crystal; space group; case; functional; result; experiment
cubic Sr2AlSbO6; Fm-3m; -; diffusion Monte Carlo on cohesion (with LDA's fixed nodes); DMC cohesive energy 5.48 eV per atom; -
monoclinic Cu6Al5; Cm; (6 0 1) facet; r2SCAN meta-GGA; surface energy per unit area 0.9 J/m2; -
BaCaSi; Pnma; -; r²SCAN+rVV10; enthalpy of formation -0.6 eV per atom; -
D022 TaGa3; -; -; r2SCAN meta-GGA; V/N 16 Å³ per atom; volume = 16.05 Å³/atom (diffraction)